Mn4Nb2O9 (P-3c1): theory against experiment

Static dielectric constant. In the lab it is 16 (at microwave frequency). Calculations give 17.7 with HSEsol, 27.1 with BLYP, 25.8 with DFT (PBE), 18.2 with r2SCAN+rVV10, with HSE06's ε∞, 18.6 with HSE06 hybrid DFT, 25.4 with DFT (PBEsol), 20.6 with PBE+U, 18.8 with r2SCAN, with HSE06's ε∞, 18.6 with r2SCAN+D4, with HSE06's ε∞, 26.9 with revPBE, 17.9 with r2SCAN+U, with HSE06's ε∞, 28.8 with DFT-LDA, 17.9 with r2SCAN+U and HSE06 and 18.5 with PBE0.

Lattice constant c. In the lab it is 14.168 Å (diffraction). Calculations give 14.13 Å with DFT-LDA, 14.31 Å with PBE0, 14.48 Å with B3LYP, 14.57 Å with revPBE, 14.29 Å with r2SCAN meta-GGA, 14.65 Å with BLYP, 14.32 Å with r2SCAN+U, 14.31 Å with HSE06 hybrid DFT, 14.23 Å with r2SCAN+rVV10, 14.5 Å with PBE+U, 14.25 Å with DFT (PBEsol), 14.45 Å with DFT (PBE), 14.27 Å with r2SCANh and 14.25 Å with r2SCAN+D4.

Bulk modulus. Experiment gives 145.9 GPa (powder, high-pressure synchrotron XRD). Calculations give 155 GPa with r2SCAN meta-GGA and 155 GPa with r2SCAN+U.

Volume. In the lab it is 11.74 Å³/atom (diffraction). Calculations give 11.64 Å³/atom with PBE0, 11.69 Å³/atom with DFT (PBE), 12.09 Å³/atom with BLYP, 11.53 Å³/atom with r2SCAN0, 11.7 Å³/atom with r2SCAN+U, 11.95 Å³/atom with B3LYP, 10.68 Å³/atom with DFT-LDA, 12.12 Å³/atom with RPBE, 11.16 Å³/atom with DFT (PBEsol), 11.54 Å³/atom with r2SCANh, 11.44 Å³/atom with r2SCAN+D4, 11.64 Å³/atom with HSE06 hybrid DFT, 11.53 Å³/atom with r2SCAN meta-GGA and 11.41 Å³/atom with r2SCAN+rVV10.

Density. Experiment gives 5.19 g/cm³ (298 K, X-ray density). Calculations give 5.28 g/cm³ with r2SCAN meta-GGA and 5.2 g/cm³ with r2SCAN+U.

Lattice constant a. Measurements give 5.329 Å (diffraction), 5.335 Å (Nb2Mn4O9 type) and 5.326 Å (synchrotron powder X-ray diffraction). Calculations give 5.294 Å with r2SCANh, 5.271 Å with r2SCAN+rVV10, 5.21 Å with DFT (PBEsol), 5.275 Å with r2SCAN+D4, 5.286 Å with r2SCAN meta-GGA, 5.297 Å with r2SCAN0, 5.294 Å with DFT (PBE), 5.321 Å with r2SCAN+U, 5.36 Å with RPBE, 5.117 Å with DFT-LDA, 5.309 Å with PBE0, 5.387 Å with PBE+U, 5.343 Å with revPBE and 5.308 Å with HSE06 hybrid DFT.

Highest zone-center phonon (calculated without LO-TO splitting). In the lab it is 773 cm⁻¹ (polycrystal, 295 K, Raman). Calculations give 757 cm⁻¹ with r2SCAN+U.